Formula, Space group, System, lab value, Functional, Remark, Result
monoclinic scandium titanium nitride (ScTi5N6), #12, -, -, r2SCAN, -, shear modulus 196 GPa; Young's modulus 476 GPa
CoTe3, P2/m, "(100) surface, no spin", -, r²SCAN+rVV10, -, work function 4.6 eV
triclinic Ag32O15N16TeS8, #1, -, -, r²SCANh, -, magnetic moment 0.0 μB/atom
hexagonal Ti-Ta-Pd compound TiTaPd6, #194, -, -, r2SCAN, -, magnetic moment 0.0 μB/atom
chalcopyrite BeGeP2, -, -, -, G0W0 with spin-orbit coupling, -, calculated band gap 1.8 eV
trigonal IrSbI(0001), #164, -, -, r²SCAN+rVV10, -, ionization potential 5.1 eV
orthorhombic nickel boride (Ni3B), #62, "(0 3 1) surface plane, no spin", -, r2SCAN, -, work function 5.1 eV
Li2ZnSe2, Pmm2, -, -, r²SCAN+rVV10, -, formation energy -1.1 eV/atom
Ag2SiSe3, Imm2, -, -, r2SCAN, -, density 5.39 g/cm³; energy above competing phases 63 meV/atom; cohesive energy 3.29 eV/atom
Cu3Ta2O8, P-1, -, -, r2SCAN, -, density 7.53 g/cm³; energy above competing phases 39 meV/atom; cohesive energy 5.85 eV/atom
tetragonal Ti-Nb-Al compound Ti2NbAl(1 1 2), #139, -, -, r2SCAN, -, surface energy 2.0 J/m2
tetragonal Ba-Pt-In compound BaPt2In2, #139, "neutral Vac(In), In-rich", -, r2SCAN, -, formation energy 1.5 eV
Ba2SrNiNb2O9, P-3m1, -, -, r2SCAN, -, mean surface energy of the equilibrium shape 1.06 J/m²; share of the equilibrium shape on its main form of face 48 %; flatness of the equilibrium shape 1.17; elongation of the equilibrium shape 1; sphericity of the equilibrium shape 0.94; formation energy of a 5 nm particle -2.847 eV per atom
trigonal lithium yttrium silver telluride (LiY2AgTe4), #156, -, -, r²SCAN+rVV10, -, density 5.57 g/cm³; energy above competing phases 26 meV/atom; cohesive energy 4.22 eV/atom
Be4PoTe3, P-43m, (221) surface, -, r²SCAN+rVV10, may be polar, surface energy 0.8 J/m2
triclinic lithium niobium oxide (Li8NbO6), #2, -, -, r2SCAN, -, density 3.13 g/cm³; energy above competing phases 57 meV/atom; cohesive energy 4.59 eV/atom
NiPtSi2, P21/m, (011) surface, -, RPBE, -, adsorption energy of H by RPBE -0.63 eV; adsorption energy of CO by RPBE -0.50 eV; adsorption energy of H less that of CO by RPBE -0.13 eV
rhombohedral Sr2La2SiTe2Se, #166, -, -, r²SCAN+rVV10, -, bulk modulus 49 GPa
YVO4, I41/amd, -, volume 13.28 Å³/atom (diffraction), r2SCAN, -, volume 13 Å³/atom
trigonal LaZnSbTe, #164, -, -, r²SCAN+rVV10, -, energy above competing phases 177 meV/atom; states at Fermi level 0.03 per eV per atom
tetragonal RbMg2AsI2, #115, -, -, HSE06, -, calculated least direct gap 2.71 eV
monoclinic scandium telluride (Sc2Te3), #11, -, -, PBEsol, -, shear modulus 21 GPa; Young's modulus 51 GPa
hexagonal titanium niobium nitride (Ti4NbN5), #194, -, -, r2SCAN, -, formation energy -1.8 eV/atom
rhombohedral Ta-Pd-Cu compound Ta8PdCu, #166, -, -, r²SCAN+rVV10, -, volume 17 Å³/atom